Computed values

* wurtzite zinc monoselenide (P6₃mc), under 2 GPa: Stillinger-Weber (force field) volume 22.1 Å³ per atom; vs measured: ZnSe (P63mc) at ambient pressure: volume 22.39 Å³/atom (diffraction)
* Mg₇S₂Se₃Te₂ (R3m): PET-OMAD-S (machine-learned potential) softest optical mode frequency at q = 0 (negative if unstable) 20.08 cm-1
* Rb₂KTlCl₄ (P2/m): DFT-LDA (remark: doubtful) hole effective mass m_h* harmonically averaged over directions 1.397 m_e
* Ag₂GaBO₄ (I4̄), biaxially strained by +0.75% in the (001) plane: GGA-PBEsol softest optical mode frequency at q = 0 (negative if unstable) 54.87 cm-1
* Cs₃AgTe (P6₃/m), -1.5% uniaxial deformation along [0001]: r2SCAN meta-GGA (remark: without LO-TO splitting) highest Γ-point phonon frequency 157 cm-1
* YNiAgZn (R3m): HSE06 hybrid DFT softest optical mode frequency at q = 0 (negative if unstable) 93.89 cm-1
* CsKLi₂ZrSe₄ (P2): DD-RSH-CAM calculated smallest valence-to-conduction band gap at the same k-point 4.375 eV
* CuAl₄ (I4/mmm): EAM (force field) volume 15.8 Å³ per atom
* SrZnF5 (C2/c): r2SCAN meta-GGA formation enthalpy -2.85 eV per atom
* silicon(IV) oxide (C222₁): DFT-LDA formation enthalpy -3.14 eV per atom; vs measured: SiO2 (α-quartz): formation enthalpy -910.7 kJ/mol (298 K, assessed for consistency with phase equilibria)
* lead zirconate titanate 50/50 (Cm), biaxially strained by -1.5% in the (010) plane: GGA-PBEsol softest optical mode frequency at q = 0 (negative if unstable) 26.94 cm-1
* LaZnGa₃ (I4mm): r2SCAN meta-GGA phonon contribution to the basal-plane electrical resistivity at 300 K 18.40 uOhm cm, phonon-limited resistivity along the c axis at 300 K 47.94 uOhm cm, λ_ep 0.333, conduction-electron mean free path at 300 K 10.78 nm
* CsRbHCl (R3m): DD-PBE0+SOC calculated band-gap energy 6.03 eV
* TiGeSi (C2/m), lattice parameters set to MoGeSi values: HSE06 hybrid DFT DOS within ~0.2 eV of E_F 0.612 states/eV per atom
* Ca₄AuCu (I422): HSE06 hybrid DFT (remark: without LO-TO splitting) highest Γ-point phonon frequency 190 cm-1
* MgCd₂S₃ (I4̄m2): TM calculated smallest valence-to-conduction band gap at the same k-point 1.851 eV
* KLaTi2O6 (C2/m), -2% uniaxial strain along [010]: GGA-PBEsol (remark: without LO-TO splitting) highest Γ-point phonon frequency 820 cm-1
* Ca₄Mg₂SSe₅ (C2/m): HSE06 hybrid DFT calculated band-gap energy 3.27 eV
* CdGaSbTe (R3m), biaxially strained by +0.75% in the (0001) plane: optB88-vdW volume 33.9 Å³ per atom
* ScHfZr₂ (Cmmm): HSE06 hybrid DFT (remark: doubtful: it includes the strain energy of another functional's geometry) formation enthalpy 0.11 eV per atom
* rubidium hexafluoridobromate(V) (R3̄m), biaxially strained by +3% in the (101̄0) plane: TPSSh calculated band-gap energy 4.99 eV
* B19 TiPt: HSE12s+SOC volume 15.2 Å³ per atom; vs measured: TiPt (Pm-3m): volume 16.26 Å³/atom (diffraction)
* Ca₃MgCuAg (I4/mmm): DFT-LDA (remark: doubtful: it includes the strain energy of another functional's geometry) ΔH_mix relative to Ca₃MgAg₂ (P4/mmm) and Ca₃MgCu₂ (P4/mmm) 7.240 meV per atom
* BaCaAgAu₂ (I4̄m2): MS2 DOS within ~0.2 eV of E_F 0.465 states/eV per atom
* RbLaSSe (R3m): GGA-PBEsol calculated smallest valence-to-conduction band gap at the same k-point 2.539 eV
* RbPBr6 (C2/m): r2SCAN meta-GGA softest optical mode frequency at q = 0 (negative if unstable) 22.82 cm-1
* delafossite silver aluminium oxide (R3̄m), biaxially strained by +1.6% in the (101̄0) plane: B1WC (remark: doubtful: the k-points may have missed a band edge, or a crossing of bands) calculated smallest valence-to-conduction band gap at the same k-point 4.308 eV
* InAlPAs (P3m1), -3% uniaxial deformation along [11̄00]: r2SCAN meta-GGA calculated band-gap energy 1.47 eV
* CdAs2 (I4122), -0.75% uniaxial strain along [110]: r2SCAN meta-GGA softest optical mode frequency at q = 0 (negative if unstable) 51.25 cm-1
* BaSrIn₄O₈ (P3̄1m): HSE06 hybrid DFT calculated smallest valence-to-conduction band gap at the same k-point 2.796 eV
* HfZrSe₂Te₂ (P3̄m1): optB88-vdW calculated band-gap energy 0.00 eV
* PbF3 (Fm-3m): GGA-PBEsol static dielectric constant 8.4